rev-vdW-DF2 predicts that wurtzite InSb (+1.8% shear strain between [1-100] and [0001]) has a frequency of the lowest Γ-point optical mode (negative values denote imaginary frequencies) of 26.25 cm⁻¹.
r2SCAN+SOC gives tetragonal Ag3BaSc2 in P4/mmm, #123 a volume of 23.5 A^3/atom.
PBEsol gives hexagonal InLaO3 in P63/mmc, #194 (-2.4% biaxial strain in the (0001) plane) a volume of 15.2 A^3/atom. Measurements on unstrained InLaO3 (Pnma) find a volume of 13.97 Å³/atom (295 K, diffraction).
PET-OMAD-S (machine-learned potential) predicts that trigonal O6Sc2SrTi in P-3m1, #164 has a volume of 12.8 A^3/atom.
WC predicts that CsLiSnBr4Cl2 in C2 (-3% biaxial strain in the (001) plane) has a frequency of the lowest Γ-point optical mode (negative values denote imaginary frequencies) of 28.28 cm⁻¹.
PBEsol gives monoclinic Ag3As11 in Cm, #8 an elastic Debye temperature θD of 222.0 K.
r2SCAN+rVV10 predicts that NbMo2Se2Te4 in P3m1 (-4.5% biaxial strain in the (0001) plane, other dimensions held) (remark: without LO-TO splitting) has a highest optical phonon frequency at Γ of 322 cm⁻¹.
PBEsol gives rhombohedral As2In7P4Sb in R3m, #160 a volume of 27.4 A^3/atom.